Simulation summary

When ZrHf4N5 (R-3m) is calculated with PBE, the volume is 11.8 Å³ per atom.
We ran PBEsol on Ca3GeS (Imma) (-4.5% uniaxial strain along [010]) and found that its volume is 26.8 Å³ per atom.
We ran PBEsol on Zn6S3SeTe2 (P3m1) (-1.6% biaxial strain in the (0001) plane) (remark: doubtful: the gap is so narrow that the bands may be inverted) and found that its mean electron effective mass is 0.11 electron masses.
We ran LDA on SnGe2N4 (Imma) (biaxially strained by +1.5% in the (001) plane) and found that its theoretical smallest direct gap is 0.358 eV.
When Ga4TeSe2S (P3m1) (biaxially strained by -1.5% in the (0001) plane) is calculated with HSE06, the theoretical band gap is 1.27 eV.
In the lab, Co (P63/mmc) shows a shear modulus of 75 GPa, a Young's modulus of 207 GPa (298 K), a C11 of 307 GPa (hexagonal, single crystal, 298 K, adiabatic), a C12 of 165 GPa (hcp, single crystal, 298 K, adiabatic), a C13 of 102.7 GPa (hexagonal, single crystal, adiabatic) and a C33 of 357 GPa (single crystal, ultrasound). We ran EAM (force field) on hcp cobalt (P6_3/mmc) and found that its shear modulus (Hill average) is 93.25 GPa, its Young's modulus (Hill average) is 241.3 GPa, its elastic constant C11 is 313.3 GPa, its elastic constant C12 is 146.0 GPa, its elastic constant C13 is 119.9 GPa and its elastic constant C33 is 361.2 GPa.
Measurements on unstrained InAs (F-43m) find a band gap of 0.36 eV. We ran PBE0 on indium arsenide (biaxially strained by -2.4% in the (001) plane) and found that its theoretical smallest direct gap is 0.487 eV.
We ran PW91 on BaPI (Cc) (biaxially strained by +2.4% in the (010) plane) (remark: doubtful: the gap is so narrow that the bands may be crossed or inverted) and found that its theoretical band gap is 0.10 eV.
We ran AM05 on HfZrTi2O8 (I-4m2) (remark: doubtful: it includes the strain energy of another functional's geometry) and found that its formation energy is -3.16 eV per atom.
When HfTiN (Cmmm) (+2.4% uniaxial strain along [001]) is calculated with PBEsol, the density of states within about 0.2 eV of the Fermi level is 0.467 states/eV per atom, the energy relative to the unstrained cell is 8.942 meV/atom and the uniaxial stress, positive in tension is 8.673 GPa.
Measurements on Pb2FeTaO6 (alloy, R3m) find an ordered moment of 3.08 μB (for Fe, 10 K, neutron powder diffraction). We ran PBEsol on lead iron tantalate (P4/mmm) (remark: not the ground state) and found that its elastic constant C13 is 89.61 GPa, its elastic constant C33 is 147.6 GPa, its elastic constant C44 is 72.04 GPa and its largest spin moment on one atom is 2.938 μB.
We ran non-SCC DFTB (tight binding) on rutile-type silica (sheared by +4.5% between the [001] and [110] axes) and found that its energy relative to the unstrained cell is 13.33 meV/atom and its shear stress is 12.70 GPa.